| formula | symmetry | case | experiment | theory | remark | result |
|---|---|---|---|---|---|---|
| IrTaSi(001) surface | Pnma | 10.9 Å thick film | - | r²SCAN | - | average nearest-neighbor distance 2.472 Å; geometric slab thickness excluding atomic radii 9.395 Å; smallest interatomic separation 2.366 Å |
| Zn$_{2}$MgSrF$_{8}$(100) surface | Cmmm | 10.1 Å thick film | - | HLE17 | - | IP 10.32 eV |
| ordered In$_{0.5}$Ga$_{0.5}$S$_{0.5}$Se$_{0.5}$(100) surface | P2/m | 9.4 Å thick film | - | HSE06 | - | calculated energy gap 0.00 eV |
| PtCu6 | R-3 | neutral O interstitial, 28-atom cell | - | HSE12s | - | D(E) averaged from about 0.4 eV below to about 0.4 eV above E$_{F}$ 0.200 states/eV per atom |
| Pd$_{4}$Mg$_{3}$Sb | R$\bar{3}$m | - | - | optB88-vdW | - | D(E) averaged from about 0.4 eV below to about 0.4 eV above E$_{F}$ 0.320 states/eV per atom |
| TiPd2Au4 | C2/m | Mo substituting for Ti, 1 in 4 | - | r²SCAN | - | length of lattice vector a 9.168 Å; lattice constant b 3.928 Å; unit-cell parameter c 6.406 Å; mean dopant-site bond length (CN = 12) 2.819 Å; volume change per atom -0.092 % |
| ZrO$_{2}$ | Pnma | - | ZrO2 (P21/c): volume 11.73 Å³/atom (298 K, diffraction) | PBEsol | - | volume per atom 14.1 Å^3/atom |
| ordered InP$_{0.8}$As$_{0.2}$ | I$\bar{4}$ | - | - | AM05 | doubtful: it includes the strain energy of another functional's geometry | formation energy from the elements -0.21 eV/atom |
| ScCsS$_{2}$ | R$\bar{3}$m | neutral S vacancy defect, 28 atoms per supercell | - | HSE06 | doubtful: the moment doesn't fit the electron count, so bands are partly filled on this k-mesh | calculated widest gap in the density of states around E$_{F}$ 2.093 eV; calculated HOMO-LUMO energy gap ΔE$_{HL}$ 0.000 eV; cell spin magnetic moment 1.25 Bohr magnetons; highest spin moment of any atom 0.093 Bohr magnetons |
| AgPdY$_{2}$ | P4/mmm | neutral interstitial Y, 32-site supercell, all Δμ = 0 relative to the elemental phases | - | WC | doubtful: it includes the strain energy of another functional's geometry | E$_{form}$ 3.06 eV |
| SnZnCoRh | F$\bar{4}$3m | substitutional Mn on the Co site, 12.5% Mn doping | - | AM05 | doubtful | D(E) averaged from about 0.4 eV below to about 0.4 eV above E$_{F}$ 0.557 states/eV per atom; spin polarisation near the Fermi level 12.37 %; cell spin magnetic moment 0.748 Bohr magnetons; highest spin moment of any atom 2.836 Bohr magnetons |
| HgSr$_{2}$P$_{2}$ | Cmc2$_{1}$ | neutral Sr vacancy defect (9-fold site), 30-site supercell, all Δμ = 0 relative to the elemental phases | - | PBEsol | - | E$_{form}$ 4.30 eV |
| TaHf$_{2}$Se$_{3}$Te$_{3}$ | P3m1 | neutral antisite Ta on the Hf sublattice (next to 6 Te), 36 atoms per supercell | - | LDA | - | D(E) averaged from about 0.4 eV below to about 0.4 eV above E$_{F}$ 0.400 states/eV per atom |
| In$_{2}$AgNi$_{2}$(11$\bar{2}$0) surface | P3m1 | 6.4 Å thick film | - | HSEsol | - | work function 4.48 eV |
| SnCuMgS$_{4}$ | Imma | - | - | WC | - | D(E) averaged from about 0.4 eV below to about 0.4 eV above E$_{F}$ 0.654 states/eV per atom |
| InGeO$_{3}$(10$\bar{1}$0) surface | P$\bar{3}$1m | 18.5 Å thick film | - | r²SCAN | - | E$_{surf}$ 1.15 J/m2 |
| ordered CaSnAs$_{0.5}$P$_{0.5}$(110) surface | P4mm | 11.8 Å thick film | - | r²SCAN | - | E$_{surf}$ 0.48 J/m2 |
| RuFeIr6 | P4/mmm | Os substituting for Fe, 1 in 4 | - | OFR2 | - | D(E) averaged from about 0.4 eV below to about 0.4 eV above E$_{F}$ 0.930 states/eV per atom; spin polarisation near the Fermi level 3.94 %; cell spin magnetic moment 3.038 Bohr magnetons; highest spin moment of any atom 2.950 Bohr magnetons |
| ordered Cd$_{0.2}$Zn$_{0.8}$O | I$\bar{4}$ | - | - | PBEsol | - | energy at which optical absorption first reaches 10 per micrometre 2.084 eV; 589 nm reflectivity 14.47 %; real part of the complex refractive index at 589 nm 2.092; extinction coefficient κ (λ = 589 nm) 0.473; real part of the complex refractive index at 193 nm 1.987; extinction coefficient κ (λ = 193 nm) 0.587 |
| Pd$_{2}$AsTe | P2$_{1}$/c | substitutional Ge on the As site, 1-in-8 replacement | - | SevenNet-l3i5 (machine-learned potential) | doubtful: it relaxed to a cell whose proportions differ from the given one's by over 8% | substitution energy -0.34 eV |
| ZnPdY | P31m | substitutional Sc on the Y site, 1-in-9 replacement | - | HSE06 | - | D(E) averaged from about 0.4 eV below to about 0.4 eV above E$_{F}$ 0.558 states/eV per atom |
| Pt$_{3}$Se$_{4}$ | R$\bar{3}$m | substitutional I on the Se site (site 2 of 2), 1-in-16 replacement | - | LDA | - | D(E) averaged from about 0.4 eV below to about 0.4 eV above E$_{F}$ 0.332 states/eV per atom |
| BaFe2Si2 | I4/mmm | - | - | r²SCAN | - | D(E) averaged from about 0.2 eV below to about 0.2 eV above E$_{F}$ 0.722 states/eV per atom |
| ordered Ga$_{0.25}$Al$_{0.75}$P$_{0.5}$As$_{0.5}$(11$\bar{2}$0) surface | P3m1 | 9.8 Å thick film | - | HISS | - | IP 6.13 eV |
| monoclinic Gd$_{2}$O$_{3}$ | C2/m | substitutional Lu on the Gd site (site 1 of 3), 1-in-12 replacement | Gd2O3 (C2/m): optical gap 5.1 eV (roughly, at an unstated temperature, by electron energy-loss spectroscopy, on a thinned polycrystal) | HSE06 | - | calculated widest gap in the density of states around E$_{F}$ 5.124 eV; calculated HOMO-LUMO energy gap ΔE$_{HL}$ 5.124 eV; cell spin magnetic moment 77 Bohr magnetons; highest spin moment of any atom 6.933 Bohr magnetons |
| AgBSe2 | P-1 | sheet, 1 layer | - | LDA | - | calculated energy gap 1.65 eV |
| GaTi$_{4}$GeN$_{2}$(11$\bar{2}$0) surface | P$\bar{6}$m2 | 6.0 Å thick film | - | r²SCAN | - | work function 3.53 eV |
| AgPt$_{4}$(10$\bar{1}$1) surface | R$\bar{3}$m | 7.2 Å thick film | - | r²SCAN | - | E$_{surf}$ 1.80 J/m2 |
| alpha-Ti$_{2}$O$_{3}$ | - | substitutional Cd on the Ti site, 1-in-16 replacement | - | PBEsol | - | D(E) averaged from about 0.4 eV below to about 0.4 eV above E$_{F}$ 0.529 states/eV per atom |
| Cu$_{2}$C$_{3}$S$_{3}$ | P$\bar{1}$ | substitutional Ru on the Cu site (site 1 of 3), 1-in-8 replacement | - | N12 | - | D(E) averaged from about 0.4 eV below to about 0.4 eV above E$_{F}$ 0.280 states/eV per atom; spin polarisation near the Fermi level -4.33 %; cell spin magnetic moment 1.071 Bohr magnetons; highest spin moment of any atom 0.723 Bohr magnetons |
| SnPbSTe | P1 | substitutional Bi on the Te site (next to 2 Pb and 4 Sn), 1-in-8 replacement | - | PBEsol | - | length of lattice vector a 4.260 Å; lattice constant b 7.382 Å; unit-cell parameter c 7.580 Å; mean dopant-site bond length (CN = 6) 3.120 Å; volume change per atom -0.384 % |
| MgLaCuAsP | Cm | - | - | r²SCAN | - | formation energy from the elements -1.04 eV/atom |